Calculated properties

| Crystal | Space group | Method | Result | expt. |
|---|---|---|---|---|
| Sc4SeN3 | No. 221 | r2SCAN meta-GGA | electronic DOS in a window of about ±0.4 eV centered on the Fermi energy 0.150 states/eV per atom | - |
| rock salt yttrium monosulfide | - | DFT (PBEsol) | electronic DOS in a window of about ±0.4 eV centered on the Fermi energy 0.415 states/eV per atom; arithmetic mean of the Voigt and Reuss shear moduli 47.32 GPa; polycrystalline Young's modulus (Hill) 123.3 GPa; elastic stiffness c11 265.0 GPa; elastic stiffness c12 23.95 GPa; elastic stiffness c44 22.29 GPa | shear modulus 48.88 GPa (NaCl type, polycrystal), Young's modulus 125.5 GPa (single crystal, isotropic average of ultrasonic single-crystal elastic constants), C11 250 GPa, C12 20 GPa, C44 30 GPa |
| Rh | Fm-3m | DFT-LDA | electronic DOS in a window of about ±0.4 eV centered on the Fermi energy 1.353 states/eV per atom | - |
| LiCa | No. 123 | r2SCAN meta-GGA | electronic DOS in a window of about ±0.4 eV centered on the Fermi energy 0.852 states/eV per atom | - |